Simulation summary

Task: estimate the MACE-MPA-0 (machine-learned potential) result for ordered Ba0.5Ca0.5NbO3 in P4/mmm.
Answer: volume 14 Å³/atom

Q: What does SevenNet-0 (machine-learned potential) give for In2Ga3AlP6 in P3m1?
A: The bulk modulus is 68 GPa.

Q: What does PET-MAD-S 1.6 (machine-learned potential) give for Ag11CuSn4 in Pmm2 (-2.4% biaxial strain in the (001) plane)?
A: The volume is 18 Å³/atom.

Task: estimate the PBE0@PBE result for Ge2SbAsTe5 in P3m1 (+0.5% (0001) biaxial strain) (remark: doubtful: the step to a band edge, which was taken from another method's bands, may not hold here).
Answer: calculated band gap 0.9 eV

Task: estimate the revTPSS result for cubic CaTiO3 in Pm-3m.
Answer: volume 12 Å³/atom
Experiment gives CaTiO3 (Pnma) a volume of 11.18 Å³/atom (298 K, diffraction).

Task: estimate the r²SCAN result for FeSbO4 in F222.
Answer: largest spin moment on one atom 3.840 μB

Q: What does PBEsol give for RuNi3Ge3Si in Pm?
A: The formation energy is -0.4 eV/atom.

Q: What does PBEsol give for Pb2SnS2Te in Immm (-4.5% biaxial strain in the (001) plane)?
A: The energy relative to the unstrained cell is 36.09 meV/atom and the mean in-plane stress, positive in tension is -4.173 GPa.

Task: estimate the PBE result for V2NiB in I-4.
Answer: lattice constant a 8.812 Å and lattice constant c 4.407 Å

Task: estimate the SevenNet-l3i5+D3(BJ) (machine-learned potential) result for ZnSnO2 in P4mm (at 2 GPa).
Answer: volume 15 Å³/atom

Q: What does SevenNet-l3i5 (machine-learned potential) give for ordered Sn0.25Si0.75O2 in Cmmm (chemically ordered, Cmmm)?
A: The volume is 9 Å³/atom.

Task: estimate the r²SCAN result for Pt4GeSi3 in Pm.
Answer: density of states within about 0.2 eV of the Fermi level 0.223 states/eV per atom

Task: estimate the PBE+D3(BJ) result for NbW3S8 in Imm2.
Answer: volume 18 Å³/atom

Task: estimate the revPBE result for fluorite MgF2 in Fm-3m.
Answer: calculated band gap 6.2 eV
When MgF2 (P42/mnm) is measured, the band gap is 12.4 eV (reflectance).

Task: estimate the MACE-MPA-0 (machine-learned potential) result for an atomically thin sheet of molybdenum telluride MoTe2.
Answer: lowest optical phonon at the zone centre (negative if imaginary) 110.2 cm⁻¹

Q: What does PBE give for the praseodymium cobalt germanide Pr2Co9Ge3 in C2/c?
A: The formation energy is -0.2 eV/atom.

Task: estimate the LDA result for the barium lithium selenide BaLi2Se2 in I4/mmm (remark: without LO-TO splitting).
Answer: highest zone-center phonon 423 cm-1

Task: estimate the PBEsol result for the potassium tantalum bismuth oxide K2TaBiO6 in Fm-3m (using the K2TaNbO6 cell parameters).
Answer: mean electronic relative permittivity 5.187, long-wavelength refractive index (mean over directions) 2.277 and birefringence (extraordinary less ordinary index) 0.000

Q: What does LDA give for Al2PAs in Pmn21?
A: The transverse speed of sound in a polycrystal is 3.828 km/s and the elastic Debye temperature is 458.4 K.

Task: estimate the PBE0@PBE result for CaHfO2S in P4/mmm (at a pressure of 3 GPa).
Answer: calculated band gap 4.7 eV

Q: What does MACE-MPA-0 (machine-learned potential) give for intermetallic NiHgAl4 in R-3m (-1% (0001) biaxial strain)?
A: The energy relative to the unstrained cell is 1.663 meV/atom and the mean in-plane stress, positive in tension is -1.511 GPa.

Q: What does PBEsol give for ordered Ga0.5Al0.5P in R3m (under biaxial strain of +4.5% in the (0001) plane, other dimensions fixed)?
A: The mean distance to the nearest neighbour is 2.397 Å, the shortest distance from Ga to its first shell of neighbours is 2.396 Å and the longest distance from Ga to its first shell of neighbours is 2.448 Å.

Task: estimate the rev-vdW-DF2 result for ordered MoS0.25Se1.75 in Pm (-1.2% uniaxial deformation along [100]) (remark: doubtful).
Answer: electron effective mass 0.58 m_e

Q: What does HSE06@PBE give for an atomically thin sheet of gallium selenide GaSe (uniaxially strained by -0.5% along a shortest lattice vector)?
A: The calculated smallest direct gap is 2.729 eV.

Task: estimate the PBEsol result for MnFe2Co3Ni6 in Pmm2.
Answer: formation energy 0.0 eV/atom

Task: estimate the PBEsol result for Y6ScAlN8 in C2/m (-2% uniaxial strain along [001]).
Answer: energy relative to the unstrained cell 4.598 meV/atom and uniaxial stress, positive in tension -5.547 GPa

Task: estimate the PBE result for intermetallic Ru3Ir in Pmm2 (+3% (001) biaxial strain).
Answer: longest distance from Ir to its first shell of neighbours 2.810 Å and strain normal to the (001) plane -1.743 %

Task: estimate the PBE+D3(BJ) result for SiSSe in P3m1 ([1-100]–[0001] shear strain: +0.75%) (remark: without LO-TO splitting).
Answer: highest zone-center phonon 516 cm-1

Q: What does PW91 give for a sheet of TiReS4?
A: The density of states within about 0.2 eV of the Fermi level is 0.294 states/eV per atom.

Task: estimate the MACE-MPA-0 (machine-learned potential) result for SnGeSi2O8 in Pm (+1.6% uniaxial strain along [001]).
Answer: volume 10 Å³/atom

Q: What does PBEsol give for rutile TiO2 (under biaxial strain of +2.4% in the (001) plane, other dimensions fixed)?
A: The energy relative to the unstrained cell is 15.26 meV/atom and the mean in-plane stress, positive in tension is 9.671 GPa.

Task: estimate the PBE result for CuGaSSe in P3m1 (+0.5% (11-20) biaxial strain).
Answer: lattice constant a 3.947 Å, lattice constant c 6.444 Å, density 4.689 g/cm³, mean distance to the nearest neighbour 2.360 Å, shortest distance from Ga to its first shell of neighbours 2.390 Å and longest distance from Ga to its first shell of neighbours 2.483 Å